DFT results

| Crystal | Space group | System | Method | Remark | Result | lab value |
|---|---|---|---|---|---|---|
| Ag | - | - | PET-OMat-S (machine-learned potential) | - | K0 88 GPa | bulk modulus = 101.2 GPa (single crystal, from literature single-crystal elastic constants) |
| Cd3Hg2S3Se2 | R3m | -0.5% biaxial strain in the (0001) plane | GGA-PBE | - | wavenumber of the lowest-lying optical phonon at the Brillouin zone centre (negative if imaginary) 18.86 cm^-1 | - |
| Ag2Cu2In3Sn | Pmm2 | - | GGA-PBEsol | - | electronic DOS in a window of about ±0.2 eV centered on the Fermi energy 0.326 states/eV per atom | - |
| Mn3Fe3Ga2 | C2/m | +2.4% biaxial strain in the (010) plane | GGA-PBEsol | - | net magnetic moment μ 1.23 μB/atom | - |
| In2GaAlSbAs3 | Pmm2 | -1% uniaxial strain along [010] | GW (G0W0 from PBE) | - | calculated lowest direct band-gap energy E_dir 0.773 eV | - |
| MoAu7 | Im-3m | - | r²SCAN | - | net magnetic moment μ 0.49 μB/atom | - |
| Zr4Al2CN | P-31m | - | GGA-PBE | - | electronic DOS in a window of about ±0.4 eV centered on the Fermi energy 0.358 states/eV per atom | - |
| NaHg3O2 | Pmma | - | SevenNet-0 (machine-learned potential) | doubtful: it includes the strain energy of another functional's geometry | ΔEf -0.36 eV/atom | - |
| BaFe2S4 | I4/m | -0.5% uniaxial strain along [001] | AM05 | - | calculated band gap 0.00 eV | - |
| Ba3PbO | Pm-3m | on the lattice of Sr3PbO | r²SCAN | - | electronic DOS in a window of about ±0.2 eV centered on the Fermi energy 0.098 states/eV per atom; isotropic shear modulus μ (Hill approximation) 39.05 GPa; isotropic Young's modulus in the Voigt–Reuss–Hill (VRH) scheme 100.7 GPa; elastic tensor component C12 48.32 GPa; elastic tensor component C44 34.70 GPa; Voigt-Reuss-Hill Poisson ratio ν_VRH 0.289 | - |
| WN | P63/mmc | - | DFT-LDA | - | ΔEf -0.61 eV/atom | WN (δ, WC-type, P-6m2): formation enthalpy = -24.5 kJ/mol (298 K) |
| GaP | F-43m | on the lattice of GaAs | HSEsol | - | calculated band gap 1.32 eV | GaP (F-43m): band gap = 2.25 eV (p-type) |
| Al2InGaO6 | P-6m2 | - | MACE-MPA-0 (machine-learned potential) | - | volume per atom 11.2 Å³/atom | - |
| Cs2BaPbCl6 | P4/mmm | at 2 GPa | HSE06@PBE | - | calculated band gap 3.32 eV | - |
| δ-NbN | - | - | DFT-LDA | doubtful: it includes the strain energy of another functional's geometry | relative energy E_rel (reference: P63/mmc structure) 155.0 meV atom⁻¹ | - |
| SrF2 | Pnma | - | SevenNet-0 (machine-learned potential) | - | volume per atom 15.4 Å³/atom | SrF2 (Fm-3m): volume = 16.26 Å³/atom (diffraction) |
| Cu2CrNb2O8 | C2/c | - | PBE+U | - | ΔEf -2.25 eV/atom | - |
| Sn2Zr3CGe4 | Imm2 | - | PET-OMAD-S (machine-learned potential) | - | volume per atom 25.0 Å³/atom | - |
| FeNiSbI | P3m1 | - | GGA-PBE | - | net magnetic moment μ 0.28 μB/atom | - |
| Rh2Cu3Al3 | P-6m2 | - | GGA-PBEsol | doubtful: it includes the strain energy of another functional's geometry | ΔEf -0.34 eV/atom | - |
| GeHf2C2Sn | P3m1 | - | PET-MAD-S 1.6 (machine-learned potential) | - | wavenumber of the lowest-lying optical phonon at the Brillouin zone centre (negative if imaginary) 49.18 cm^-1 | - |
| SnSi6C7 | I-4m2 | - | PET-OMat-S (machine-learned potential) | - | ΔEf -0.06 eV/atom | - |
| Ga2AlP3 | P3m1 | +2% uniaxial strain along [0001] | PBE0@PBE | - | calculated band gap 2.82 eV | - |
| fluorite HfO2 | - | - | GGA-PBEsol | - | calculated lowest direct band-gap energy E_dir 3.747 eV | HfO2 (phase not stated): smallest direct gap = 5.9 eV |